Simulation summary

When tetragonal Pt3PdFe4 [P4mm] is calculated with HLE17, the total magnetic moment per atom is 1.67 Bohr magnetons per atom.
We ran PBEsol+SOC on RhC4N2H4Br2 [Cmmm] and found that its total magnetic moment per atom is 0.07 Bohr magnetons per atom.
When orthorhombic TaWCo6 [Pmm2] is calculated with PBEsol, the total magnetic moment per atom is 0.30 Bohr magnetons per atom.
We ran LDA on tetragonal CoNi3Ge2 [P4mm] (lattice parameters set to PtNi3Ge2 values) and found that its total magnetic moment per atom is 0.04 Bohr magnetons per atom.
We ran r2SCAN on tetragonal DyCuPb [P4_2/mmc] and found that its total magnetic moment per atom is 1.67 Bohr magnetons per atom.
We ran r2SCAN on monoclinic Fe2Mn [C2/m] (+1.5% [010] uniaxial strain) and found that its total magnetic moment per atom is 0.00 Bohr magnetons per atom.
We ran r2SCAN on Pd6CoAl2 [Fmmm] (remark: not the ground state) and found that its total magnetic moment per atom is 0.25 Bohr magnetons per atom.
We ran MS-B86bl on Co2Pt2NiAl [C2/m] (+3% uniaxial strain along [001]) (remark: doubtful: the cells may be in different spin or electronic states, so their differences needn't come from the stated change) and found that its total magnetic moment per atom is 0.70 Bohr magnetons per atom.
When orthorhombic Co3Zn2B2 [Cmmm] (AFM, alternating (100) planes) is calculated with HSE06, the total magnetic moment per atom is 0.00 Bohr magnetons per atom.
When Co2NiAl [Fm-3m] (+0.8% uniaxial strain along [111]) is calculated with PBEsol, the total magnetic moment per atom is 0.59 Bohr magnetons per atom.
We ran vdW-DF2 on Tl2FeFCl3 [Immm] (remark: not the ground state) and found that its total magnetic moment per atom is 0.57 Bohr magnetons per atom.
When hexagonal MnRhP [P-62m] is calculated with HSE12s, the total magnetic moment per atom is 1.51 Bohr magnetons per atom. Experiment gives it a saturation moment per atom of 1 μB (4.2 K, magnetization).
We ran v2-sregTM on CoPt2Cu2 [P-3m1] (on the lattice of CoNi2Cu2) and found that its total magnetic moment per atom is 0.38 Bohr magnetons per atom.
When rhombohedral MnCo4In3 [R-3m] (ε_biax = +0.5% in the (0001) plane) is calculated with PBEsol, the total magnetic moment per atom is 0.68 Bohr magnetons per atom.
When FeNi [Pm-3m] (on the lattice of FePd) is calculated with vdW-DF-cx, the total magnetic moment per atom is 1.83 Bohr magnetons per atom. Measurements on unstrained Fe0.5Ni0.5 (alloy, Fm-3m) find a saturation moment per atom of 1.56 μB (single crystal, 300 K, disordered, volume magnetization).
When tetragonal CoPt4 [I4/mmm] (FM ordering) is calculated with PBEsol, the total magnetic moment per atom is 0.55 Bohr magnetons per atom.
We ran mBJ on monoclinic MgMnMo2O8 [P2] (biaxially strained by +1% in the (010) plane, cell otherwise fixed) and found that its total magnetic moment per atom is 0.42 Bohr magnetons per atom.
We ran r2SCAN on rhombohedral Hf2Ti2Cr3N7 [R3m] (under an applied pressure of 6 GPa) (remark: doubtful) and found that its total magnetic moment per atom is 0.43 Bohr magnetons per atom.
When tetragonal RbMnBi [P4/nmm] is calculated with rMS-RPBEl (remark: not the ground state), the total magnetic moment per atom is 1.64 Bohr magnetons per atom.
When rhombohedral MnIn2SnO6 [R3] (biaxially strained by +3% in the (10-10) plane, cell otherwise fixed) is calculated with HSE06, the total magnetic moment per atom is 0.50 Bohr magnetons per atom.
We ran rVV10 on monoclinic iron oxybromide [P2/c] and found that its total magnetic moment per atom is 0.00 Bohr magnetons per atom.
We ran HSE06 on B2 plutonium monoantimonide and found that its total magnetic moment per atom is 2.97 Bohr magnetons per atom. Experimentally, PuSb (Fm-3m) has a net moment of 0.335 μB/atom (by magnetisation measurements).
When orthorhombic Co2PtNi [Amm2] (ε_biax = -4.5% in the (100) plane) is calculated with r2SCAN, the total magnetic moment per atom is 1.23 Bohr magnetons per atom.
When cubic FePd7 [Fm-3m] (biaxially strained by +2.25% in the (110) plane, cell otherwise fixed) is calculated with PBEsol, the total magnetic moment per atom is 0.66 Bohr magnetons per atom.